SbB7N8 in Amm2 by GFN1-xTB (tight binding) → volume 11 Å3/atom
Cu₂PtCo in Cmmm by MACE-MPA-0 (machine-learned potential) → Hill shear modulus 62.45 GPa, E_VRH 166.6 GPa, ν (Hill average) 0.334, longitudinal sound speed in the polycrystalline material 4.521 km s⁻¹, transverse acoustic velocity vT in polycrystalline form 2.259 km s⁻¹, elastic-constant Debye temperature TD 321.5 K
Sn₄SSeTe₆ in Pm, on the lattice of Mo4SSeTe6 by r2SCAN+rVV10 (remark: doubtful: the cells may differ in a second way, such as a distortion that only some of them made, so their differences needn't come from the stated change) → mean density of states in a window of roughly ±0.4 eV centred on EF 0.539 states/eV per atom
cubic perovskite CsCdF3 in Pm-3m, -1% biaxial strain in the (001) plane by r2SCAN meta-GGA → ΔE vs. the undeformed cell 1.895 meV per atom, ⟨σ∥⟩ (tension positive) -1.391 GPa
alpha-hafnium nitride bromide, at 8 GPa by PBE+D3(BJ) → volume 18 Å3/atom; vs lab value: HfNBr (Pmmn) at ambient pressure: volume 21.12 Å³/atom (diffraction)
HfSSe in P3m1 by LAK (remark: doubtful: it includes the strain energy of another functional's geometry) → E_f -1.6 eV per atom
TaZrC₂ in R-3m by r2SCAN meta-GGA → mean density of states in a window of roughly ±0.2 eV centred on EF 0.232 states/eV per atom
SnZrGe₄Si₂O₁₆ in Cm by DFT (PBEsol) → hole effective mass mh* harmonically averaged over directions 1.455 m0
HfMoS4, sheet, +2.25% biaxial strain in its plane by DFT (PBEsol) → mean nearest-neighbour (NN) spacing 2.450 Å, vertical distance between the top and bottom atoms 3.100 Å, shortest Hf–neighbor distance in the first coordination shell 2.515 Å, distance from Hf to its farthest first-shell neighbor 2.589 Å
tetragonal rutile tin(IV) oxide by revTPSS → hole effective mass mh* harmonically averaged over directions 1.382 m0
Y2C2N4O in C2/c, +1% biaxial strain in the (001) plane by HSE06@PBE → calculated E_gap 4.8 eV
Cu₅Ni₂ in R-3m by DFT-LDA → mean density of states in a window of roughly ±0.2 eV centred on EF 0.523 states/eV per atom
Fe₂Sr₃O₅Br₂ in I4/mmm, +2.25% uniaxial strain along [001] by DFT-LDA → mean density of states in a window of roughly ±0.4 eV centred on EF 0.358 states/eV per atom, spin polarization near the Fermi level -26.21 %, largest on-site spin moment 3.191 μB; vs lab value: unstrained Fe2Sr3O5Br2 (I4/mmm): ordered moment 4.08 μB (for Fe, 4 K, neutron powder diffraction)
NiPtFeCo in Pmmm by DFT (PBE) → E_f -0.1 eV per atom
SrHgPBr in Pmm2, +1% uniaxial strain along [001] by PET-OMAD-S+D3(BJ) (machine-learned potential) → lowest zone-centre optic mode frequency (negative when imaginary) 54.20 cm⁻¹
trigonal elemental selenium in P3₁21, at 1 GPa by r2SCAN meta-GGA → volume 27 Å3/atom; vs lab value: Se (P3221) at ambient pressure: volume 27.10 Å³/atom (diffraction)